DFT results

r²SCAN run on Ag2 Se3 Si1 (P2_1/c) finished: bulk modulus = 36 GPa
r²SCAN run on Si2 Ta3 (P4/mbm) finished: bulk modulus = 225 GPa
r²SCAN run on Au1 Sc2 Zn16 (R3m) finished: bulk modulus = 102 GPa
r2SCAN+rVV10 run on Cu1 Hg1 In1 Te3 (Cc) finished: bulk modulus = 48 GPa
r²SCAN run on Ir1 Nb1 (Pmma) finished: bulk modulus = 272 GPa [observed: Ir1 Nb1 (CuAu type, P4/mmm): bulk modulus = 301 GPa]
r2SCAN+U run on Cr5 O12 (Pbcn) finished: bulk modulus = 68 GPa
r²SCAN run on Sr5SeS4 (I4/mmm) finished: bulk modulus = 51 GPa
r²SCAN run on Cd2 Cu1 In1 S4 (I-4) finished: bulk modulus = 67 GPa
r²SCAN run on Ni12 Si7 Y2 (P-6) finished: bulk modulus = 178 GPa
r2SCAN+rVV10 run on Cs2WSe4 (Pnma) finished: bulk modulus = 16 GPa
r²SCAN run on Cu3 Li4 Mn3 O16 Sn2 (C2/m) finished: bulk modulus = 121 GPa
r²SCAN run on Co11RhGa24 (I4/mmm) finished: bulk modulus = 133 GPa
r²SCAN run on Bi12 Ca1 Ru4 (Im-3) finished: bulk modulus = 79 GPa
r2SCAN+rVV10 run on eta′-Cu6Sn5 finished: bulk modulus = 99 GPa [observed: bulk modulus = 84.4 GPa (ultrasonic pulse-echo)]
r2SCAN+rVV10 run on Cs2 Ge1 Te3 (C2/m) finished: bulk modulus = 11 GPa
r²SCAN run on Ga3 Ge6 Ni13 (P3_121) finished: bulk modulus = 178 GPa
r²SCAN run on NdCu4Si2 (Cmmm) finished: bulk modulus = 125 GPa
r2SCAN+rVV10 run on brucite (magnesium hydroxide) finished: bulk modulus = 61 GPa [observed: bulk modulus = 36.7 GPa (brucite (CdI2-type, trigonal), single crystal, 300 K, Brillouin spectroscopy)]
r2SCAN+rVV10 run on K2Pt2Sn (C2/c) finished: bulk modulus = 51 GPa
r2SCAN+rVV10 run on CsCl-type IrAl finished: bulk modulus = 258 GPa
r²SCAN run on Al1 Fe3 Mn4 (Cm) finished: bulk modulus = 113 GPa
r²SCAN run on Ni2 Ta3 (I4/mmm) finished: bulk modulus = 217 GPa
r²SCAN run on Co1 Re3 (P6_3/mmc) finished: bulk modulus = 354 GPa
r²SCAN run on pyrochlore La2Hf2O7 (Fd-3m) finished: bulk modulus = 176 GPa